Zn$_{5}$SeTe$_{4}$ (Cm, #8), +2% uniaxial strain along [001]; GW (G0W0@r2SCAN); calculated band gap: 2.22 eV
BaYFe$_{2}$O$_{5}$ (P4/mmm, #123); DFT-PBEsol; cell volume per atom: 12.0 Å³/atom; vs experiment: volume 12.94 Å³/atom (diffraction)
NiAs-type scandium monotelluride, -0.8% uniaxial strain along [11-20]; MS2; electronic DOS in a window of about ±0.2 eV centered on the Fermi energy: 0.753 states/eV per atom; E$_{strain}$: 0.371 meV per atom; axial stress under uniaxial loading (tensile positive): -0.488 GPa
CdMn3Se2Te2 (R3m), at 2 GPa; HISS (remark: not the ground state); max. atomic spin moment m$_{s}$: 4.621 Bohr magnetons